First-principles data

DFT (PBE) run on WMo2S4Se2 in P3m1, +0.75% uniaxial strain along [1-100] finished: computed bandgap = 0.50 eV
DFT (PBE) run on Ni2Ge in P6_3/mmc, -2% biaxial strain in the (0001) plane finished: density of states within about 0.2 eV of the Fermi energy = 0.616 states/eV per atom, strain energy per atom = 13.04 meV atom⁻¹, direction-averaged in-plane stress σ_ip (positive for tension) = -8.498 GPa
MACE-MPA-0 (machine-learned potential) run on MgZnGe2O6 in R3, -2.4% uniaxial strain along [11-20] finished: strain energy per atom = 4.682 meV atom⁻¹, stress along the uniaxial loading direction (positive for tension) = -6.089 GPa
DFT (PBEsol) run on ThAsSe in P4/nmm finished: density = 9.139 g/cm³, ⟨d_NN⟩ = 2.960 Å, a = 4.076 Å, cell length c = 8.443 Å, mean distance between the arsenic site and the 8 closest atoms = 2.966 Å; vs lab value: a = 4.084, c = 8.578 Å (295 K, X-ray diffraction)
AM05+U run on Ba2FeNbO6 in P4/mmm, +3.6% uniaxial strain along [001] (remark: not the ground state) finished: net spin moment = 0.50 μB per atom
DFT (PBEsol) run on Fe7Ni in P-6m2, -1% uniaxial strain along [0001] finished: density of states within about 0.2 eV of the Fermi energy = 1.235 states/eV per atom, spin polarisation in the vicinity of the Fermi level = -4.63 %, largest local magnetic moment (spin contribution) = 0.874 Bohr magnetons, strain energy per atom = 1.525 meV atom⁻¹, stress along the uniaxial loading direction (positive for tension) = -4.635 GPa
SevenNet-0 (machine-learned potential) run on ZrSi5N8 in Pm finished: lowest q = 0 optical phonon frequency ν_opt (minus sign if imaginary) = 57.65 1/cm
DFT (PBE) run on alumotantite (AlTaO4), -3% biaxial strain in the (100) plane finished: direction-averaged in-plane stress σ_ip (positive for tension) = -12.64 GPa
DFT (PBE) run on FeCo2Pd in P2/m finished: computed bandgap = 0.00 eV
rev-vdW-DF2 run on GeBi2Sb2Te7 in P-3m1, +2% biaxial strain in the (0001) plane finished: average volume per atom = 33.2 Å³ per atom
DFT (PBE) run on cubic CaRuO3 in Pm-3m finished: density = 5.215 g/cm³, ⟨d_NN⟩ = 2.122 Å, a = 3.920 Å, mean distance between the calcium site and the 12 closest atoms = 2.772 Å
HSE06@PBE run on Sn2S3Se in P3m1 finished: computed lowest direct band-gap energy E_dir = 1.743 eV